DFT results

crystal  symmetry  case  theory  remark  result  experimental value
beta-MgAgSb  -  -  SCAN  -  mean atomic volume 21.9 Å³/atom  MgAgSb (I-4c2): volume 22.27 Å³/atom (diffraction)
CdRhNiHg  F-43m  -  hybrid DFT (HSE06)  -  density of states N(E) averaged over approximately EF ± 0.2 eV 0.166 states/eV per atom; average electron speed at the Fermi level 10.27 10⁵ m/s; GH 51.89 GPa; aggregate Young's modulus Y (VRH) 138.8 GPa; second-order elastic constant C11 178.8 GPa; second-order elastic constant C12 124.0 GPa  -
Ba2SrNa  P4mm  -  r2SCAN+SOC  -  ΔHf 0.02 eV/atom  -
Ti-W compound TiW2  Cmme, No. 67  -  rMS-RPBEl  -  density of states N(E) averaged over approximately EF ± 0.2 eV 1.049 states/eV per atom  -
PtSe2  C2/m  -  rVV10  -  mean atomic volume 22.6 Å³/atom  PtSe2 (P-3m1): volume 20.18 Å³/atom (diffraction)
Nb2W3Mo4  P-3m1  -  PET-MAD-S 1.6 (machine-learned potential)  -  GH 97.79 GPa; aggregate Young's modulus Y (VRH) 250.1 GPa; second-order elastic constant C11 316.6 GPa; second-order elastic constant C12 119.4 GPa; second-order elastic constant C13 128.7 GPa; second-order elastic constant C33 306.1 GPa  -
Mn-Pd-Pt compound MnPd2Pt  P4/mmm, No. 123  -  hybrid DFT (HSE06)  -  calculated energy gap 0.00 eV  -
SiC  Cmmm  at 3 GPa  PBEsol+D3(BJ)  -  mean atomic volume 14.0 Å³/atom  SiC (R3m) at ambient pressure: volume 10.33 Å³/atom (diffraction)
WFe3Si2 (tungsten iron silicide)  P4/mmm, No. 123  +1.5% uniaxial strain along [100], other dimensions held  hybrid DFT (HSE06)  without LO-TO splitting  highest-frequency Γ mode without LO–TO splitting 467 cm-1  -
HfZr2NbN4 (hafnium zirconium niobium nitride)  Pmm2, No. 25  -  PET-OMat-S (machine-learned potential)  without LO-TO splitting  highest-frequency Γ mode without LO–TO splitting 626 cm-1  -
Nb-Fe compound Nb5Fe  P4/mmm, No. 123  -0.8% biaxial strain in the (001) plane  MEAM (force field)  -  mean atomic volume 16.7 Å³/atom  -
Mg3NCl2I  Pm, No. 6  -  DFT (LDA)  -  mean atomic volume 22.5 Å³/atom  -